First-principles data

Gd3Cu4Ga4 (space group Cm) was studied in PBE+U, where its energy of formation equals -0.37 eV/atom. SrAl2ZrO6 (space group R32) was studied in PBE, where its calculated band gap equals 3.58 eV. Sr2BiTaO6 (space group Pmm2) (P = 2 GPa) was studied in vdW-DF2 (remark: doubtful), where its hole mass (harmonic mean over directions) equals 1.099 m_e. Within GLLB-SC, WMoS3Se (space group P3m1) (-1.5% (0001) biaxial strain) is found to have a calculated smallest direct gap of 2.191 eV. CaMgH4 (space group P21/m) (-0.75% (010) biaxial strain) was studied in LDA (remark: doubtful: it relaxed to a cell whose proportions differ from the given one's by over 8%), where its volume equals 9.8 Å³/atom. Within GFN1-xTB (tight binding), ordered MoS1.25Se0.75 (space group Cm) (remark: doubtful: it relaxed to a cell whose proportions differ from the given one's by over 8%) is found to have a mean electron mass of 0.89 m_e. In experiments on SiC (P63mc), the formation enthalpy is -66.6 kJ/mol (4H). 4H-carborundum (space group P63mc) (initial structure: P63mc, variant 2) was studied in MACE-MPA-0 (machine-learned potential), where its energy of formation equals -0.28 eV/atom. calcite-type nickelous carbonate (uniaxially strained by +2% along [11-20], zero transverse strain) was studied in PBEsol (remark: doubtful), where its hole mass (harmonic mean over directions) equals 2.972 m_e. ordered Sn0.3125Ge0.6875 (space group Pmm2) was studied in PBEsol, where its longest distance from Sn to its first shell of neighbours equals 2.661 Å. BaMnS3 (space group P63/mmc) (antiferromagnetic order between adjacent (0001) planes) was studied in HSE06, where its calculated smallest direct gap equals 1.007 eV and its largest spin moment on one atom equals 3.333 μB. Sc6InN7 (space group R-3m) ((0001) plane strained biaxially by +4.5%, remaining dimensions unchanged) was studied in PBEsol, where its calculated smallest direct gap equals 1.219 eV. Pt2AgZn (space group P4/mmm) was studied in PBE (remark: without LO-TO splitting), where its top optical phonon equals 206 cm-1. Within PBE, ZrSi5Ge6 (space group C2) is found to have a calculated smallest direct gap of 0.515 eV. Within PET-OMat-S (machine-learned potential), ordered Sn1.5Ge1.5N4 (space group R3) is found to have a lowest optical phonon at the zone centre (negative if imaginary) of 90.90 cm⁻¹. Within r²SCAN, RuV2WO10 (space group Pmn21) ((001) plane strained biaxially by +3%, remaining dimensions unchanged) (remark: doubtful) is found to have an energy relative to the unstrained cell of 18.12 meV/atom. Experimentally, Nb (Im-3m) has a bulk modulus of 170.7 GPa (298 K, ultrasonic pulse superposition). Within PBEsol, body-centered cubic columbium is found to have a bulk modulus of 188 GPa. ZrMo3N4 (space group P-3m1) (ordering with P3m1 symmetry, 12% of pairs unlike) was studied in PBEsol, where its density of states within about 0.4 eV of the Fermi level equals 0.392 states/eV per atom and its energy relative to the P-3m1 order equals 0.000 meV/atom. Within PBE0@PBE, a 2D sheet of WSSe (+3% in-plane biaxial strain) (remark: doubtful) is found to have an ionization energy of 5.58 eV. Within PBEsol, Li3Ag3PAs (space group P3m1) is found to have an energy of formation of -0.33 eV/atom. In experiments on YAlO3 (perovskite, Pnma), the density is 5.35 g/cm³ (from unit-cell volume). yttrium monoaluminate (space group P3m1) was studied in PBE+D3(BJ), where its density equals 4.520 g/cm³, its mean distance to the nearest neighbour equals 1.963 Å, its lattice constant a equals 3.318 Å, its lattice constant c equals 6.313 Å and its mean distance from the Y site to its 6 nearest neighbours equals 2.236 Å. Experiment gives ScN (Fm-3m) a highest zone-centre phonon of 340.7 cm⁻¹ (film, spectroscopic ellipsometry). Within revPBE+D3(BJ)-ATM, h-scandium(III) nitride (uniaxially strained by -3% along [0001], zero transverse strain) (remark: without LO-TO splitting) is found to have a top optical phonon of 552 cm-1. A 2D sheet of molybdenum(IV) sulfide (uniaxial strain of +1% parallel to the shortest primitive vector) was studied in PBE, where its ionization energy equals 5.91 eV. Within PBEsol, Mn2ZrTiO6 (space group R3) is found to have a lattice constant a of 5.239 Å, a lattice constant c of 14.14 Å, a density of 5.113 g/cm³ and a mean distance to the nearest neighbour of 1.986 Å. Experiment gives SrTiO3 (Pm-3m) a formation enthalpy of -398.9 kcal/mol. cubic SrTiO3 (space group Pm-3m) was studied in PBE, where its energy of formation equals -3.12 eV/atom.